DFT results

[r2SCAN] Na₂ZnSiSe₄ in I4̄2m, No. 121: median of the energy distribution of optical transitions = 6.239 eV
[HSE12] Mn₁₃Fe₃ in Amm2, No. 38, +2.4% biaxial strain in the (100) plane: calculated E_gap = 0.00 eV
[PBEsol] Fe₃Ir₂PdNi₆ in Pmm2, No. 25, -1.2% biaxial strain in the (001) plane: D(E) averaged from about 0.4 eV below to about 0.4 eV above EF = 1.032 states/eV per atom, spin polarisation in the vicinity of the Fermi level = -27.40 %, maximum local spin moment = 2.953 μB, E_strain = 3.406 meV/atom, mean biaxial stress (tension positive) = -3.978 GPa
[r2SCAN] Ta6FeAlGa in P-6: unit-cell parameter a = 7.254 Å, c-axis lattice parameter = 3.269 Å, ρ = 13.80 g/cm3, average nearest-neighbor distance ⟨dNN⟩ = 2.613 Å, shortest Fe nearest-neighbour distance = 2.456 Å, d_max from Fe to its first coordination shell = 2.456 Å
[DD-RSH-CAM] C₄Cl₃CoO₄Sn in R3, No. 146: calculated smallest valence-to-conduction band gap at the same k-point = 7.029 eV
[v2-sregTM] Zr₂TiPtSe₈ in P2/m, No. 10, at 4 GPa: calculated E_gap = 0.00 eV
[HSE06] In₂AlNAs₂ in P3̄m1, No. 164 (remark: doubtful: it includes the strain energy of another functional's geometry): E_f = 0.11 eV atom⁻¹
[r2SCAN] W₂Ni₆SiGe₃ in I4mm, No. 107: ρ = 10.84 g/cm3, average nearest-neighbor distance ⟨dNN⟩ = 2.451 Å, unit-cell parameter a = 3.992 Å, c-axis lattice parameter = 18.56 Å, average Ni-site bond length (first coordination sphere) = 2.653 Å
[PBEsol] HfPdAgAl in F-43m: E_f = -0.50 eV atom⁻¹
[r2SCAN] Heusler TiCo2Al in Fm-3m: D(E) averaged from about 0.2 eV below to about 0.2 eV above EF = 0.294 states/eV per atom, average Fermi velocity = 4.328 10⁵ m/s, spin polarisation in the vicinity of the Fermi level = 98.97 %, maximum local spin moment = 0.818 μB; vs observed: ordered moment = 0.35 μB (for Co)
[PBEsol] Ca₂Ag₈BiSb in P4̄m2, No. 115: E_f = -0.25 eV atom⁻¹
[r2SCAN+D3(BJ)] C₂H₆N₁₀S₂ in P1̄, No. 2: calculated E_gap = 2.50 eV
[r2SCAN] LiLa2FeO6 in R-3, +1.5% uniaxial strain along [0001] (remark: not the ground state): V/N = 11.3 Å^3/atom
[rev-vdW-DF2] Se₃S₂ in Cc, No. 9: unit-cell parameter a = 8.867 Å, unit-cell parameter b = 13.10 Å, c-axis lattice parameter = 6.021 Å, ρ = 3.171 g/cm3, average nearest-neighbor distance ⟨dNN⟩ = 2.204 Å, cell angle beta (conventional cell) = 115.6 °
[r2SCAN] NbWCN in Pm, No. 6, -1.5% biaxial strain in the (001) plane, other dimensions held: average nearest-neighbor distance ⟨dNN⟩ = 1.969 Å, shortest W nearest-neighbour distance = 1.932 Å, d_max from W to its first coordination shell = 2.092 Å
[N12] MgCu2SiS4 in I-42m: E_f = -0.66 eV atom⁻¹
[r2SCAN+D3(BJ)] C₆Al₂Cl₁₀N₂S₄ in P1̄, No. 2, at 2 GPa: lowest zone-centre optic mode frequency (negative when imaginary) = 36.24 cm⁻¹
[PBEsol] Heusler FeCo₂Ge in Fm3̄m, No. 225, -1% biaxial strain in the (110) plane: V/N = 11.2 Å^3/atom
[HSE06] TaFe in Pm3̄m, No. 221, spins tetrahedral (remark: doubtful): ΔE vs. the FM-start solution = 145.1 meV per Fe atom
[PBEsol] YPdAu₄ in F4̄3m, No. 216: D(E) averaged from about 0.2 eV below to about 0.2 eV above EF = 0.528 states/eV per atom, VRH shear modulus G = 47.95 GPa, isotropic Young's modulus in the Voigt–Reuss–Hill (VRH) scheme = 129.8 GPa, relative energy E_rel (reference: R3m structure) = 60.43 meV/atom, Poisson's ratio (Voigt–Reuss–Hill average) = 0.354, vL (polycrystal) = 3.806 km s⁻¹
[PBEsol] vanadium(II) selenide in Cmcm, No. 63, +3% uniaxial strain along [010]: d_max from V to its first coordination shell = 2.577 Å, mean transverse strain ε_trans = -0.843 %
[HSE06] potassium manganese trichloride in Pm3̄m, No. 221, -3% biaxial strain in the (111) plane, other dimensions held: net magnetic moment μ = 0.00 μB per atom
[SevenNet-l3i5 (machine-learned potential)] PdTl₆ in P4/mmm, No. 123: lowest zone-centre optic mode frequency (negative when imaginary) = 15.89 cm⁻¹
[PBEsol] ZrN in P-62m, on the lattice of ZrO: C33 = 456.2 GPa, C44 = 127.6 GPa, Poisson's ratio (Voigt–Reuss–Hill average) = 0.329, vL (polycrystal) = 7.147 km s⁻¹, polycrystalline shear wave velocity = 3.611 km s⁻¹, ΘD (elastic) = 517.9 K; vs observed: unstrained ZrN (Fm-3m): Poisson's ratio = 0.26, Debye temperature = 515 K (calorimetric, heat capacity)
[r2SCAN] Mo₃Pt₅ in Cmmm, No. 65: V/N = 15.2 Å^3/atom
[HSE06] Ni₃ZnO₇ in R3̄, No. 148, +2% biaxial strain in the (0001) plane: unit-cell parameter a = 7.492 Å, c-axis lattice parameter = 14.04 Å, ρ = 5.162 g/cm3, average nearest-neighbor distance ⟨dNN⟩ = 1.856 Å, shortest Zn nearest-neighbour distance = 1.960 Å, d_max from Zn to its first coordination shell = 2.002 Å
[HSE06] hexagonal titanium diboride, +3.6% uniaxial strain along [11-20]: D(E) averaged from about 0.2 eV below to about 0.2 eV above EF = 0.096 states/eV per atom, E_strain = 22.00 meV/atom, σ_uniaxial (tensile > 0) = 22.76 GPa
[HSE06] K2In2S3Te in C2, +2% biaxial strain in the (010) plane: calculated E_gap = 2.75 eV
[PBEsol] MgInMnCl6 in P312: E_f = -1.28 eV atom⁻¹
[PBEsol] CaCu₄In in F4̄3m, No. 216, at 6 GPa: D(E) averaged from about 0.2 eV below to about 0.2 eV above EF = 0.451 states/eV per atom
[PET-OMat-S+D3(BJ) (machine-learned potential)] InGa5Te3Se3 in Cm, at 0.5 GPa: V/N = 27.3 Å^3/atom
[r2SCAN] Ba₂Cu₂PAs in P6̄m2, No. 187 (remark: doubtful: two programs disagree under PBEsol): 193 nm refractive index = 1.494